With r2SCAN, we obtain for LaRhN3 (lanthanum rhodium nitride) (Cmmm, #65) an average volume per atom of 14.0 A^3/atom.

Calculations on Li4Al3Ge3O12I (P-43n, #218) with r2SCAN yield an average volume per atom of 14.4 A^3/atom.

Calculations on intermetallic PdAu4Zn3 (I4/mmm, #139) with r2SCAN yield an average volume per atom of 15.8 A^3/atom.

Calculations on KSb2O4(PO4) (C2/c) with r2SCAN yield an average volume per atom of 13.7 A^3/atom.

Calculations on Nb4Co2In5 (P2/m) with r2SCAN yield an average volume per atom of 18.6 A^3/atom.

With r2SCAN, we obtain for intermetallic Ni6ZnIn (P4/mmm, #123) an average volume per atom of 11.9 A^3/atom.

With r2SCAN, we obtain for HoNiGa (Pnma) an average volume per atom of 17.4 A^3/atom. When HoNiGa (Pnma) is measured, the volume is 17.76 Å³/atom (diffraction).

Calculations on Sr5YSe6 (strontium yttrium selenide) (C2/m, #12) with r2SCAN+rVV10 yield an average volume per atom of 28.9 A^3/atom.

Calculations on Sm2MoO6 (samarium molybdenum oxide) (C2/c, #15) with r2SCAN yield an average volume per atom of 13.5 A^3/atom.

With r2SCAN+U, we obtain for LiSrTiF6 (Cc) an average volume per atom of 13.8 A^3/atom.

With r2SCAN, we obtain for Sc7C2Sb3 (Cmmm, #65) an average volume per atom of 19.5 A^3/atom.

Calculations on intermetallic Sr2MgZn3In4 (P-4m2, #115) with r2SCAN yield an average volume per atom of 24.6 A^3/atom.

With r2SCAN, we obtain for La3Pd4Ga7 (C2/m) an average volume per atom of 19.7 A^3/atom.

With r2SCAN+rVV10, we obtain for LiTlReCl6 (lithium thallium rhenium chloride) (P-31c, #163) an average volume per atom of 26.9 A^3/atom.

With r2SCAN, we obtain for intermetallic V5In (Cmmm, #65) an average volume per atom of 14.9 A^3/atom.

With r2SCAN, we obtain for EuCrOsO6 (europium chromium osmium oxide) (P-31c, #163) an average volume per atom of 12.6 A^3/atom.